Simulation summary

compound  space group  theory  remark  result  lab value
NbMnAuSnSi  P21/m  DFT (r2SCAN)  -  ΔEf -0.15 eV per atom  -
CaS3O9  C2  G0W0 from r2SCAN  -  smallest direct quasiparticle gap from G0W0 on top of r2SCAN 6.72 eV; G₀W₀/r²SCAN gap difference Eg(direct) − Eg(fundamental) 0.08 eV  -
TaON  Pca21  hybrid DFT (HSE06)  -  computed bandgap 2.92 eV  TaON (P21/c): band gap = 2.5 eV (approximate value)
CaNiScO4  P21/c  hybrid DFT (HSE06)  -  ΔEf -2.56 eV per atom  -
K3NiPt5  P-3m1  DFT (r2SCAN)  -  V/N 19.0 Å³ per atom  -
Cs2NiFeO4  P-1  hybrid DFT (HSE06)  -  ΔEf -1.46 eV per atom  -
ZnCr2O4  Fd-3m  r2SCAN+U  -  V/N 10.3 Å³ per atom  volume = 10.32 Å³/atom (298 K, diffraction)
Pt2Se  P-1  r2SCAN+rVV10  -  ΔEf -0.25 eV per atom  -
SmAlSF4  P21/c  r2SCAN+rVV10  4f moments left out  net magnetization 0.00 μB per atom  -
TiSi2N4  C2/m  DFT (r2SCAN)  -  ΔEf -1.32 eV per atom  -
SrRu2Te5  Pmn21  DFT (r2SCAN)  -  V/N 30.3 Å³ per atom  -
ZrWO2N2  P21  hybrid DFT (HSE06)  -  computed bandgap 2.54 eV  -